Calculated properties

Q: What does r²SCAN give for a vanadium substitutional on W (site 2 of 3) in TiW3Al2C2 (P3m1) (1 in 12)?
A: The D(E) averaged from about 0.4 eV below to about 0.4 eV above EF is 0.431 states/eV per atom.

Experimentally, AlN (P63mc) has an ionisation energy of 9.5 eV (air-exposed epitaxial film, unchanged after sputter and anneal, synchrotron ARUPS).
Q: What does GGA-PBEsol give for a rock salt AlN(001) slab (10.1 Å film)?
A: The IP is 4.86 eV.

Task: estimate the r²SCAN result for a sheet of BiScInSbTe6 (remark: doubtful).
Answer: IP 5.32 eV

Task: estimate the rev-vdW-DF2 result for an isolated sheet of BP (P63/mmc) (1 layer).
Answer: energy of cleavage 0.35 J m-2

Q: What does GGA-PBEsol give for a Ta substitutional on Ti (site 2 of 2) in Ti2Si3C5 (P3m1) (1 in 6)?
A: The calculated largest energy gap near the Fermi level is 0.795 eV and the calculated energy gap between occupied and unoccupied states is 0.000 eV.

Q: What does SevenNet-0 (machine-learned potential) give for a CoSe(10-10) slab (P63/mmc) (12.3 Å film)?
A: The surface energy σ is 0.30 J m-2.

Q: What does GGA-PBEsol give for CoAl2 (P-3m1)?
A: The net magnetization is 0.13 Bohr magnetons per atom.

Q: What does GGA-PBEsol give for a SnC(11-20) slab (P3m1) (7.1 Å film)?
A: The calculated band gap is 0.00 eV.

Q: What does GGA-PBEsol give for a P substitutional on C (next to 1 Si and 3 Ti) in TiSiC2 (R3m) (1 in 14)?
A: The substitutional energy is 0.68 eV.

Task: estimate the GGA-PBEsol result for BaSrHf2O6 (Fm-3m).
Answer: E_form -3.39 eV per atom

Task: estimate the PBE+D3 result for a Mg5S4Se(11-20) slab (R3m) (6.0 Å film).
Answer: IP 5.83 eV

Task: estimate the SevenNet-0 (machine-learned potential) result for a neutral Pd vacancy defect (site 2 of 2) in PdSeS (P21/c) (24-atom cell, from the pure elements) (remark: doubtful: it includes the strain energy of another functional's geometry).
Answer: E_form 1.11 eV

Task: estimate the GGA-PBEsol result for a HfO2(010) slab (Pca21) (5.0 Å film) (remark: doubtful: it includes the strain energy of another functional's geometry).
Answer: surface energy σ 1.72 J m-2

Task: estimate the LDA result for an InAlSb2(11-20) slab (R3m) (11.1 Å film).
Answer: IP 4.90 eV

Experimentally, AlAs (F-43m) has an electron affinity of 3.5 eV (approximate value).
Task: estimate the HSEsol result for an AlAs(110) slab (4.1 Å film).
Answer: CBM depth below vacuum 3.53 eV

Q: What does SCAN give for LiAg (I41/amd)?
A: The D(E) averaged from about 0.2 eV below to about 0.2 eV above EF is 0.311 states/eV per atom and the ⟨vF⟩ is 9.047 10⁵ m/s.

Experiment gives bulk PtAl2 (Fm-3m) a band gap of 0 eV (a metal, no gap).
Task: estimate the rSCAN result for a fluorite-type PtAl2(110) slab (Fm-3m) (8.4 Å film).
Answer: calculated band gap 0.00 eV

Q: What does PBE0+D4 give for the (100) surface of Mg3Zn2HgO6 (C2) (14.7 Å film)?
A: The calculated band gap is 3.42 eV.

Task: estimate the r2SCAN0 result for a neutral C interstitial in C (R-3m) (36-atom cell) (remark: doubtful: the moment doesn't fit the electron count, so bands are partly filled on this k-mesh).
Answer: calculated energy gap between occupied and unoccupied states 0.000 eV, net spin magnetic moment per cell 1 μB and largest on-site spin moment 0.484 μB

Q: What does PBE+D3(BJ) give for a sheet of Fe2PBr (P4mm) (3 layers)?
A: The D(E) averaged from about 0.2 eV below to about 0.2 eV above EF is 0.635 states/eV per atom, the spin polarisation in the vicinity of the Fermi level is -15.26 % and the largest on-site spin moment is 2.285 μB.

Task: estimate the rev-vdW-DF2 result for an isolated sheet of Hf3ZrS8 (P2/m) (2 layers).
Answer: CBM depth below vacuum 5.48 eV

Q: What does GGA-PBEsol give for the (100) surface of orthorhombic TiNiSi (Pnma) (6.1 Å film)?
A: The mean nearest-neighbour distance is 2.333 Å, the film thickness (nucleus to nucleus) is 5.713 Å and the separation of the closest pair of atoms is 2.212 Å.

In the lab, Co (cubic close-packed (fcc), nanocrystalline, Fm-3m) shows an ordered moment of 1.8 μB (film, 21.6 nm, for Co, 300 K, SQUID magnetometry).
Task: estimate the LDA result for face-centered cubic Co.
Answer: D(E) averaged from about 0.2 eV below to about 0.2 eV above EF 1.174 states/eV per atom, ⟨vF⟩ 3.763 10⁵ m/s, spin polarisation in the vicinity of the Fermi level -73.89 % and largest on-site spin moment 1.691 μB

Measurements on Cd0.5Ca0.5O (alloy, Fm-3m) find an optical gap of 2.83 eV.
Q: What does HSE06@PBE give for CaCdO2 (P4/mmm)?
A: The calculated largest energy gap near the Fermi level is 1.762 eV and the calculated energy gap between occupied and unoccupied states is 1.762 eV.